First-principles data

Task: estimate the vdW-DF3-opt2 result for layered lithium cobaltate.
Answer: a-axis lattice constant 2.828 Å and unit-cell edge length c 13.855 Å
Experimentally, LiCoO2 (R-3m) has a = 2.816, c = 14.08 Å (powder X-ray diffraction).

Task: estimate the r²SCANh result for OsO2 (P42/mnm).
Answer: calculated smallest direct band-gap energy Eg,dir 0.27 eV

Q: What does MS2 give for manganese(II) orthosilicate olivine?
A: The spin moment of manganese is 4.17 Bohr magnetons.
In experiments on it, the ordered moment is 2.56 μB (tephroite, single crystal, for Mn, 20 K, M1 site, antiferromagnetic component, in applied magnetic field, polarized neutron diffraction).

Q: What does r²SCAN+rVV10 give for stibnite Sb2S3 (Pnma) (remark: of the electrons alone, at long wavelengths)?
A: The refractive index (RI) is 3.35 and the Δn is 0.892.
Experiment gives Sb2S3 (Pnma) a refractive index of 3.308 (at 1550 nm, crystalline state, ellipsometry) and a size of the birefringence of 0.37 (stibnite, single crystal, at 431 nm, difference of two measured principal indices).